According to MACE-MPA-0 (machine-learned potential), orthorhombic C₂GeO₆ [C222, orthorhombic] has an average volume per atom of 10.8 Å³/atom.
At the PBEsol level, ilmenite-type lithium metatantalate shows an average volume per atom of 11.1 Å³/atom. In the lab, LiTaO3 (R3c) shows a volume of 10.56 Å³/atom (diffraction).
At the PET-OMat-S (machine-learned potential) level, Ru4GeB [P4mm] shows an average volume per atom of 13.3 Å³/atom.
According to PET-OMat-S+D3(BJ) (machine-learned potential), Ga4SSe3 [Cm] has an average volume per atom of 23.7 Å³/atom.
At the SevenNet-l3i5 (machine-learned potential) level, rosiaite (lead metaantimonate) shows an average volume per atom of 15.3 Å³/atom. When it is measured, the volume is 14.54 Å³/atom (diffraction).
According to PET-OMat-S+D3(BJ) (machine-learned potential), hexagonal La₂P₂TeZn [P6̄m2, hexagonal] has an average volume per atom of 32.4 Å³/atom.
According to PET-OMAD-S (machine-learned potential), tetragonal AsIn₃P₂ [I4̄m2, tetragonal] has an average volume per atom of 26.3 Å³/atom.
At the PBEsol level, rock-salt HfN [Fm-3m] shows an average volume per atom of 11.3 Å³/atom. Experimentally, it has a volume of 11.53 Å³/atom (diffraction).
At the PET-OMat-S (machine-learned potential) level, rhombohedral AlAsBiFeO₆ [R3, rhombohedral] shows an average volume per atom of 12.7 Å³/atom.
At the Stillinger-Weber (force field) level, cubic Hg₄Se₃Te [P4̄3m, cubic] shows an average volume per atom of 29.5 Å³/atom.
At the GFN1-xTB (tight binding) level, Si3Ge [P-4m2] shows an average volume per atom of 22.6 Å³/atom.
According to r²SCAN, TiAlSi [Pm] has an average volume per atom of 15.0 Å³/atom.